DFT results

* Pb2O3 (P21/c), +3% uniaxial strain along [100]: SevenNet-l3i5 (machine-learned potential) volume 17 Å³/atom; vs observed: unstrained Pb2O3 (P21/c): volume 15.28 Å³/atom (diffraction)
* Ag5H4F (#166): SevenNet-l3i5 (machine-learned potential) volume 12 Å³/atom
* Ac3O4Br (#123): MACE-MPA-0 (machine-learned potential) volume 22 Å³/atom
* cadmium zinc telluride (CdZnTe2) (#156): rVV10 volume 34 Å³/atom
* barium arsenide (#164): HSE06 volume 38 Å³/atom
* Ba2Ag2Se3 (C2/m): SevenNet-0 (machine-learned potential) volume 29 Å³/atom
* Ti2Cu5Pd intermetallic (#139): r2SCAN volume 13 Å³/atom
* CdZrN2 (R-3m): PBEsol volume 13 Å³/atom
* BaHgSbH (#129): PBEsol volume 24 Å³/atom
* LaPd2GeSi (#107): vdW-DF3-opt2 volume 19 Å³/atom
* BeCdGe2P4 (#82): MACE-MPA-0 (machine-learned potential) volume 20 Å³/atom
* magnesium cadmium mercury selenide (MgCd2HgSe4) (#156): PBEsol volume 28 Å³/atom
* TiTaNbC3 (Imm2): PBEsol (remark: doubtful: it relaxed to a cell whose proportions differ from the given one's by over 8%) volume 11 Å³/atom
* Ca2RhCuGa (Imm2), at 0.5 GPa: r2SCAN+SOC volume 20 Å³/atom
* aluminum gallium vanadium oxide (AlGaV2O8) (#8): WC volume 11 Å³/atom
* SrPbSSe (#160): HSE06 volume 29 Å³/atom